Simulation summary

Q: What does r2SCAN+D3 give for triclinic copper tungstate (space group P-1)?
A: The elastic stiffness coefficient c33 is 205 GPa, the elastic stiffness coefficient c44 is 80.1 GPa and the elastic stiffness coefficient c66 is 77.6 GPa.

Q: What does PBE give for B27 iron monoboride?
A: The a is 5.409 Å.
Experimentally, it has a = 5.493 Å (polycrystal, XRD, on the paper's own axes).

Q: What does PBEsol give for monoclinic sodium nickel oxide?
A: The average volume per atom is 9.8 Å³ per atom.
Experimentally, it has a volume of 9.98 Å³/atom (diffraction).

Q: What does r2SCAN+rVV10 give for rhombohedral LaAlO3 (space group R-3c)?
A: The average volume per atom is 10.8 Å³ per atom.
Experiment gives it a volume of 10.85 Å³/atom (diffraction).

Task: estimate the BLYP result for BaGa2Si2O8 (space group C2/c).
Answer: a 13.758 Å, lattice parameter b 13.508 Å, unit cell dimension c 8.906 Å and lattice angle β 100.73 deg

Q: What does revPBE, Reuss's bound, as under hydrostatic pressure give for orthorhombic yttrium barium copper oxide (space group Pmmm)?
A: The incompressibility is 86 GPa.
In the lab, Ba2YCu3O7 (Pmmm) shows a bulk modulus of 106 GPa (powder, 0 K, ultrasonic pulse-echo).

Q: What does HSE06+D3 give for orthorhombic Bi6Cu3S10I (space group Pnma)?
A: The average volume per atom is 22.6 Å³ per atom.
As measured, it has a volume of 23.98 Å³/atom (296 K, diffraction).

Q: What does B3LYP give for RbPb2Br5 (space group I4/mcm)?
A: The average volume per atom is 37.6 Å³ per atom.
In experiments on it, the volume is 32.05 Å³/atom (diffraction).